1. MgZnPI [P3m1], (11-20) surface, 6.4 Å film: DFT (PBE) calculated smallest direct gap 1.700 eV
2. MgSiO3, (001) film, about 7 Å thick, with Se for the outermost O: HSE06@PBE calculated smallest direct gap 2.053 eV
3. InAs, (10-10) film, about 8 Å thick: HSE06@PBE calculated smallest direct gap 1.278 eV
4. triclinic HgSbS3 [P-1, No. 2], 2D sheet, layer number N = 1: HSE06@PBE calculated smallest direct gap 2.190 eV
5. cotunnite-type lead(II) fluoride, (0 1 0) face, 3.9 Å slab: PBE0@PBE calculated smallest direct gap 6.591 eV; vs measured: bulk PbF2 (Fm-3m): band gap 5.84 eV (298 K, reflectance)
6. rhombohedral BiAlO3 [R3c, No. 161], (11-20) face, 8.1 Å slab: HSE06@PBE calculated smallest direct gap 4.062 eV
7. geikielite (MgTiO3) [R-3], (0001) surface, 9.2 Å film: HSEsol calculated smallest direct gap 5.381 eV; vs measured: bulk MgTiO3 (geikielite, R-3): band gap 3.7 eV
8. chalcopyrite cadmium tin phosphide: DFT (PBEsol) calculated smallest direct gap 0.363 eV; vs measured: band gap 1.17 eV (chalcopyrite, direct, lowest interband transition A)
9. CuPt-ordered Ga0.5Al0.5As, (11-20) face, 18.0 Å slab: HSE06@PBE calculated smallest direct gap 1.793 eV
10. silica (SiO2), thin (001)-oriented layer, roughly 9 Å in thickness, outermost O sites occupied by Se: HSE06@PBE calculated smallest direct gap 3.587 eV
11. PbCl2-type barium chloride, (0 0 1) face, 4.7 Å slab: PBE0@PBE calculated smallest direct gap 7.896 eV
12. tetragonal lead(II) bromide (PbBr2) [P4_2/mnm, No. 136], (1 0 0) face, 10.6 Å slab: DFT (PBEsol) calculated smallest direct gap 2.632 eV; vs measured: bulk PbBr2 (Pnma): band gap 4.1 eV (8 K, two-photon excitation spectroscopy)
13. Mg6SeTe5 [P-3m1]: revPBE calculated smallest direct gap 1.210 eV
14. Al3PAsSb [Cm]: DFT (PBEsol) calculated smallest direct gap 0.763 eV
15. beta-Si3N4 [P63/m], (0001) surface, 7.3 Å film: HSE06@PBE calculated smallest direct gap 3.273 eV; vs measured: bulk Si3N4 (c (cubic), Fd-3m): band gap 4.8 eV
16. trigonal AlGa2N3 [P-3m1, No. 164]: HSEsol calculated smallest direct gap 3.718 eV; vs measured: AlGa2N3 (alloy, P63mc): band gap 4.09 eV (film, photoluminescence peak)
17. Sb2BiBrI2 [P21], (100) surface, 8.7 Å film: DFT (PBE) calculated smallest direct gap 1.238 eV
18. orthorhombic ordered Ge0.5Si0.5O2 [Cmmm, No. 65], (0 1 0) face, 6.2 Å slab: DFT (PBE) calculated smallest direct gap 2.429 eV
19. rhombohedral zinc silicon nitride (ZnSiN2) [R-3m, No. 166]: HSE06@PBE calculated smallest direct gap 4.065 eV
20. tetragonal Si2CGe [I-42d, No. 122]: DFT (LDA) calculated smallest direct gap 0.477 eV
21. Al2GeSiO7 [Cm], (010) surface, 7.9 Å film: HSE06@PBE calculated smallest direct gap 4.812 eV
22. rhombohedral ordered Cs0.75Rb0.25Br0.5I0.5 [R-3m, No. 166], (10-10) face, 7.4 Å slab: PBEsol0 calculated smallest direct gap 4.431 eV
23. SbBr3 [C2/m], sheet, 2 layers: hybrid DFT (HSE06) calculated smallest direct gap 3.098 eV
24. ZrOS [P213], (001) surface, 5.7 Å film: HSE06@PBE calculated smallest direct gap 3.721 eV